{"compound": "rhombohedral SiGe", "space_group": "No. 166", "system": "(11-20) face, H-terminated 7.9 Å slab", "method": "HSE06@PBE", "calculated lowest direct band-gap energy E_dir [eV]": 1.815}
{"compound": "tetragonal ZnMgO2", "space_group": "No. 123", "system": "(110) face, 10.5 Å thick film", "method": "PBE", "calculated lowest direct band-gap energy E_dir [eV]": 2.941, "observed": "ZnMgO2 (alloy, P63mc): band gap 4.5 eV (film)"}
{"compound": "4H-lead diiodide", "system": "isolated sheet, 1-layer-thick film", "method": "LDA (VWN)", "calculated lowest direct band-gap energy E_dir [eV]": 2.768, "observed": "PbI2 (P63mc): optical gap 2.58 eV (nanostructure, 3 layers, 3 nm, 4 K, exciton photoluminescence peak wavelength)"}
{"compound": "rhombohedral NbTaLi2O6", "space_group": "No. 148", "method": "HSE06@PBE", "calculated lowest direct band-gap energy E_dir [eV]": 4.931}
{"compound": "In4GaP5", "space_group": "R3m", "method": "HSE06+D3(BJ)-ATM", "calculated lowest direct band-gap energy E_dir [eV]": 1.290, "observed": "Ga0.2In0.8P (alloy, F-43m): band gap 1.54 eV (single crystal, 300 K, direct, absorption)"}
{"compound": "orthorhombic In3P2As", "space_group": "No. 44", "system": "(100) face, 6.3 Å thick film", "method": "revPBE", "calculated lowest direct band-gap energy E_dir [eV]": 0.962}
{"compound": "stishovite (silicon dioxide)", "method": "r2SCAN", "calculated lowest direct band-gap energy E_dir [eV]": 6.483, "observed": "optical gap 8.75 eV (single crystal, 290 K, optical absorption threshold)"}
{"compound": "trigonal GaInS2", "space_group": "No. 164", "system": "isolated sheet, 3-layer slab", "method": "r2SCAN+D4", "calculated lowest direct band-gap energy E_dir [eV]": 1.799}
{"compound": "zinc-blende AlAs", "space_group": "F-43m", "system": "(110) surface, 14.1 Å film", "method": "HSE06", "calculated lowest direct band-gap energy E_dir [eV]": 2.045, "observed": "bulk AlAs (F-43m): smallest direct gap 3.13 eV"}
{"compound": "β-indium monoselenide", "space_group": "No. 194", "method": "PBE", "calculated lowest direct band-gap energy E_dir [eV]": 0.370, "observed": "band gap 1.34 eV (12 K, photoluminescence)"}
{"compound": "tetragonal lithium orthoantimonate", "space_group": "No. 139", "system": "(100) face, 10.4 Å thick film", "method": "HSE06@PBE", "calculated lowest direct band-gap energy E_dir [eV]": 3.588}
{"compound": "orthorhombic stannic oxide", "space_group": "No. 61", "system": "(010) face, 14.5 Å thick film", "method": "PBEsol", "calculated lowest direct band-gap energy E_dir [eV]": 1.575, "observed": "SnO2 (P42/mnm): band gap 3.6 eV (n-type)"}